formula	space group	case	theory	remark	result	expt.
CuZn2GaS4	I-42m	+1% uniaxial strain along [001]	DFT-PBEsol	-	effective mass of electrons 0.15 m0	-
C3Ge2Mo3Sn2	P3m1	-	vdW-DF-C09	-	ΔE_f 0.49 eV per atom	-
elpasolite dicesium sodium yttrium hexachloride	-	-	DFT-PBEsol	-	G_H 11.73 GPa; Young's modulus E in the Hill approximation 29.76 GPa; elastic stiffness constant C11 44.11 GPa; elastic stiffness constant C12 10.13 GPa; elastic stiffness constant C44 9.12 GPa	-
ReS8TaV2	P2/m	-	DFT (LDA)	doubtful: it includes the strain energy of another functional's geometry	ΔE_f -0.94 eV per atom	-
ordered MoS0.5Se1.5	-	isolated sheet, biaxially strained in plane by -1.6%	GFN1-xTB (tight binding)	-	computed smallest direct gap 1.530 eV	-
perovskite-type RbNbO3	Amm2	-	DFT-r2SCAN	-	average volume per atom 13.8 Å³/atom	volume 13.63 Å³/atom (300 K, diffraction)
gamma-HMnO2	P21/c	at 16 GPa	DFT-r2SCAN	-	average volume per atom 7.6 Å³/atom	HMnO2 (P21/c) at ambient pressure: volume 8.45 Å³/atom (diffraction)
GaAl2As3	P3m1	-	DFT-r2SCAN	-	average volume per atom 22.8 Å³/atom	-
ordered Ge0.125Si0.875	R3m	biaxial ε_∥ = -0.75%, (0001) plane	DFT-PBEsol	-	average volume per atom 20.1 Å³/atom	-
strontium zirconium trioxide (SrZrO3)	Pm-3m	at 20 GPa	DFT-r2SCAN	doubtful	orientationally averaged effective hole mass (harmonic average) 1.180 m0	-
HfZrS4	P-3m1	+3% biaxial strain in the (0001) plane	SevenNet-l3i5+D3(BJ) (machine-learned potential)	without LO-TO splitting	highest-frequency Γ mode without LO–TO splitting 345 cm^-1	-
ordered Mg0.25Zn0.75O	P3m1	at 9 GPa	DFT-PBEsol	-	cell parameter a 3.195 Å; c 20.28 Å; ρ 5.270 g/cm3; mean distance to the closest neighbouring atom 1.936 Å; shortest Mg–neighbor distance in the first coordination shell 1.921 Å; maximum first-shell bond length around magnesium 1.942 Å	-
AlGa2P3	P3m1	-	GW (G0W0@LDA)	-	computed smallest direct gap 2.896 eV	-
monoclinic HfO2	P21/c	-	PBE+D3(BJ)	-	computed E_g 4.04 eV	band gap 5.7 eV (monoclinic)
SrBi2Ta2O9	I4/mmm	-3% biaxial strain in the (001) plane, other dimensions held	DFT-PBEsol	-	orientationally averaged effective hole mass (harmonic average) 1.544 m0; ΔE vs. the undeformed cell 35.94 meV/atom; mean biaxial stress (tension positive) -14.83 GPa	-
Ge2PbSnTe5	P3m1	P3m1-ordered, unlike-pair fraction 40%	DFT-PBE	-	electronic DOS in a window of about ±0.4 eV centered on the Fermi energy 0.510 states/eV per atom	-